Calculated properties

Compound & Symmetry & System & Method & Remark & Formation energy from the elements [eV/atom] & experimental value \\
\hline
C2Ge2PbSi3 & Cmm2 & - & PBE & - & 0.45 & - \\
HfNbSi2 & Pmmn & - & PBEsol & - & -0.49 & - \\
zirconium tetraiodide & P2/c & - & PBE+D3(BJ) & - & -1.25 & ZrI4 (phase not stated): formation enthalpy -0.9983 eV/atom (298 K) \\
As2Ga5P3 & R3m & - & PET-OMat-S (machine-learned potential) & - & -0.38 & - \\
Al2GaLuO6 & R3 & - & LDA & doubtful: it includes the strain energy of another functional's geometry & -3.15 & - \\
LaHg5 & P6/mmm & - & r2SCAN & doubtful: it includes the strain energy of another functional's geometry & -0.18 & - \\
Cu10LaNa & P6/mmm & - & optB88-vdW & doubtful: it includes the strain energy of another functional's geometry & -0.06 & - \\
MgZn2Se3 & Pmm2 & - & PBEsol & doubtful: it includes the strain energy of another functional's geometry & -0.83 & - \\
1T-titanium diselenide & - & - & PET-OMAD-S (machine-learned potential) & doubtful: it includes the strain energy of another functional's geometry & -1.14 & - \\
HfO8Ti2Zr & Pm & - & RPBE & doubtful: it includes the strain energy of another functional's geometry & -3.06 & - \\
Al2GaInSb4 & Cm & - & PBE & - & -0.14 & - \\
antiperovskite InNSc3 & Pm-3m & - & PBE & doubtful: it includes the strain energy of another functional's geometry & -1.11 & - \\
sodium tantalate & Amm2 & - & PBE & - & -2.65 & NaTaO3 (orthorhombic perovskite, Pnma): formation enthalpy -1378 kJ/mol (powder, 298 K, oxide melt solution calorimetry with thermochemical cycle) \\
Ga4PSb3 & Amm2 & - & PW91 & doubtful: it includes the strain energy of another functional's geometry & -0.19 & - \\
SbScSe2Te & R3m & - & PET-OMat-S+D3(BJ) (machine-learned potential) & - & -0.92 & - \\
Al4MgO8Zn & F-43m & - & PBEsol & - & -2.92 & - \\
Ge2NiPt3Si2 & Pm & - & PBE & - & -0.54 & - \\
AlO3V & R-3 & - & PBEsol & - & -2.67 & - \\
Au3InGa2C3 & P-62m & - & PET-MAD-S 1.6 (machine-learned potential) & - & 0.50 & - \\
ReS2Se2Ta & P-6m2 & - & LDA & doubtful: it includes the strain energy of another functional's geometry & -0.64 & - \\
CN2Nb2Ta & C2/m & - & PBE & - & -0.88 & - \\
InN6Sc5 & C2/m & - & RPBE & doubtful: it includes the strain energy of another functional's geometry & -1.32 & - \\
Si11Sn & Cm & - & PBE & - & 0.05 & - \\
Na2O3Ru & C2/m & - & MACE-MPA-0 (machine-learned potential) & - & -1.44 & - \\
Sr2FeI6 & Fm-3m & - & PBE & doubtful: it includes the strain energy of another functional's geometry & -0.99 & - \\
CaY6Au & P-6m2 & - & PET-OMAD-S (machine-learned potential) & - & -0.01 & - \\
GaP4Sb3 & Cm & - & PBEsol & - & 0.03 & - \\
O6SbSn2Ta & Pmm2 & - & rev-vdW-DF2 & - & -1.81 & - \\
hafnium titanate & C2/m & - & r2SCAN & doubtful: it includes the strain energy of another functional's geometry & -3.52 & HfTiO4 (orthorhombic alpha-PbO2 type, disordered, Pbcn): formation enthalpy -2034 kJ/mol (powder, 298 K, oxide-melt solution calorimetry with tabulated oxide enthalpies) \\
YRu3SnSi & P-6m2 & - & PBEsol & doubtful: it includes the strain energy of another functional's geometry & -0.33 & - \\
LiNaNbO6Ta & R3 & - & vdW-DF-cx & doubtful: it includes the strain energy of another functional's geometry & -2.78 & - \\
HgS2Zn & P3m1 & P3m1 order with 12% unlike pairs & PBEsol & - & -0.46 & - \\